Simulation summary

We ran r2SCAN on rhombohedral Sn5GeN8 (R-3m) and found that its average electron effective mass is 0.12 mₑ.
We ran SCAN+rVV10 on tetragonal Sc4SnSb2Se (I-42m) (remark: doubtful) and found that its average electron effective mass is 1.98 mₑ.
We ran r2SCAN+D3(BJ) on CdIn2S4 (R-3m) (on the lattice of CdBi2S4) and found that its average electron effective mass is 0.38 mₑ. Experiment gives unstrained CdIn2S4 (Fd-3m) an electron mass of 0.19 m_e (single crystal, density-of-states mass from Seebeck and Hall measurements).
When orthorhombic Al3N2As (Cmc21) (biaxially strained by +1.5% in the (001) plane) is calculated with LDA, the average electron effective mass is 0.33 mₑ.
When tetragonal Cd2GeO4 (I4/mmm) is calculated with WC, the average electron effective mass is 0.15 mₑ. Experimentally, Cd2GeO4 (amorphous) has an electron mass of 0.33 m_e.
When C2H6N10O2 (P-1) is calculated with HSE06+D3 (remark: doubtful: two programs disagree under rVV10), the average electron effective mass is 2.89 mₑ.
We ran PBEsol+D3(BJ) on K2LiGaF6 (Fm-3m) (at 10 GPa) and found that its average electron effective mass is 0.69 mₑ.
We ran r2SCAN on rhombohedral Al6GaP4As3 (R3m) (biaxially strained by +0.8% in the (0001) plane) and found that its average electron effective mass is 0.34 mₑ.
When orthorhombic Al5GaP5As (Pmm2) ([001], [010] shear strain component = +2.25%) is calculated with SCAN+rVV10, the average electron effective mass is 0.32 mₑ.
We ran PBEsol on BaZnO2 (P3121) (-1.6% biaxial strain in the (10-10) plane) and found that its average electron effective mass is 0.37 mₑ.
When rhombohedral Cs2Pb2AsP (R3m) is calculated with PBEsol, the average electron effective mass is 0.38 mₑ.
When monoclinic C2HgN2Se2 (C2/m) (at 0.5 GPa) is calculated with rev-vdW-DF2, the average electron effective mass is 0.69 mₑ.
We ran PBEsol on orthorhombic Hf3Pt2NiSi3 (hafnium platinum nickel silicide) (Imm2) and found that its average electron effective mass is 0.90 mₑ.
We ran rVV10 on triclinic C9H7As3 (P-1) (remark: doubtful) and found that its average electron effective mass is 1.26 mₑ.
When tetragonal In2B3N5 (I-4m2) (at 2 GPa) is calculated with LAK, the average electron effective mass is 0.25 mₑ.
When triclinic C54H58Si2 (P-1) is calculated with LDA, the average electron effective mass is 1.59 mₑ.
When triclinic CF5NS2 (P-1) is calculated with rev-vdW-DF2, the average electron effective mass is 2.79 mₑ.
When trigonal ScInAlN3 (scandium indium aluminum nitride) (P3m1) (-1.2% uniaxial strain parallel to [0001]) is calculated with LAK, the average electron effective mass is 0.33 mₑ.
We ran AM05 on hexagonal ScLiO2 (scandium lithium oxide) (P63/mmc) and found that its average electron effective mass is 0.57 mₑ.
We ran r2SCAN on triclinic In4SiGeS10 (P1) and found that its average electron effective mass is 0.34 mₑ.
When rhombohedral InAl6Sb7 (indium aluminum antimonide) (R3) is calculated with HSE06 (remark: doubtful), the average electron effective mass is 0.29 mₑ.
When cubic perovskite RbTaO3 is calculated with r2SCAN+SOC, the average electron effective mass is 0.41 mₑ.
When C4H5N3O2 (P1) (at 2 GPa) is calculated with HSE06+D3 (remark: doubtful), the average electron effective mass is 2.85 mₑ.
When cubic SnHg3S4 (tin mercury sulfide) (P-43m) (biaxially strained by +2% in the (001) plane, cell otherwise fixed) is calculated with v2-sregTM, the average electron effective mass is 0.32 mₑ.
We ran r2SCAN on SiGeC2 (P3m1) (at 8 GPa) and found that its average electron effective mass is 0.38 mₑ.
We ran PBEsol+D3 on C8H8Cl4 (P21/c) and found that its average electron effective mass is 2.69 mₑ.
When LiAgTlAlS4 (I-4) is calculated with r2SCAN, the average electron effective mass is 0.35 mₑ.
When LaY3Hf4O14 (R-3m) (-1.5% biaxial strain in the (0001) plane) is calculated with r2SCAN, the average electron effective mass is 0.69 mₑ.
When trigonal CaH2Te2 (P-3m1) is calculated with r2SCAN+rVV10, the average electron effective mass is 0.51 mₑ.
We ran HSE06+D3 on monoclinic C24H16S2 (P21/c) (at 1.5 GPa) and found that its average electron effective mass is 1.94 mₑ.
When C5H6N2O5 (P-1) is calculated with HSE06+D3 (remark: doubtful), the average electron effective mass is 6.17 mₑ.
We ran r2SCAN+D3(BJ) on orthorhombic CS2 (Pbcn) (remark: doubtful) and found that its average electron effective mass is 1.38 mₑ.